r2SCAN + SOC gives Ba3ScBi3 [Cmce] an energy separation of the spin-split valence bands of 0.00 meV, a linear-in-k valence-band spin-splitting parameter of 0.00 eV Å, a conduction-band spin splitting of 0.00 meV and a spin-splitting parameter α of the conduction band of 0.00 eV Å.
r²SCAN gives ScTa4B6 [Cmmm] a density of states at the Fermi energy of 0.17 per eV per atom.
r²SCAN gives La2In5Sn [Pbam] a volume per atom of 27.2 Å³ per atom.
r²SCAN gives HfPt6Cu5 [Cmmm] a shortest Pt–Cu bond length of 2.63 Å and a shortest Hf–Pt bond length of 2.71 Å.
r²SCAN predicts that La4Ir2Pd [C2/m] has a real part ε_1 of the complex permittivity for 633 nm light of -0.64 and a dielectric loss factor ε″ at 633 nm wavelength of 12.
r2SCAN shifted to the HSE06 gap gives Y2MgSe4 [I-42d] a zero-frequency electronic refractive index of 2.42, an electronic contribution to the dielectric constant of 5.87, a real refractive index (589 nm) of 2.59, a double refraction at long wavelengths of 0.023, a Δn at 589 nm of 0.040 and an absorption threshold for vertical transitions at α = 1 μm⁻¹ of 2.92 eV.
r²SCAN predicts that Ba2Zn4AlSn3 [P-4m2] has a shortest Zn–Sn bond length of 2.72 Å, a shortest Zn–Al bond length of 2.76 Å and a shortest Ba–Sn bond length of 3.54 Å.
r²SCAN predicts that InTaF6 [P1] has an E_f of -3.13 eV atom⁻¹.
r2SCAN+U predicts that Fe2O3 [Pna21] has a magnetization M of 0.00 Bohr magnetons per atom. In experiments on Fe2O3 (Pna21), the saturation moment per atom is 0.09378 μB (nanostructure, 5 K, SQUID magnetometry).
r²SCAN predicts that Cs2Cu3HfF12 [R-3m] has a magnetization M of 0.06 Bohr magnetons per atom.
r²SCAN gives Cu2AuAlSe4 [I-42m] a ρλ along the worst axis of 21.4 ×10⁻¹⁶ Ω m².
r²SCAN gives KLi2Cu3As2 [R-3m] a per-atom electron population of the occupied As(4p) states of 4.4 and a DOS-weighted average of E − E_VBM over occupied As 4p states of -2.65 eV.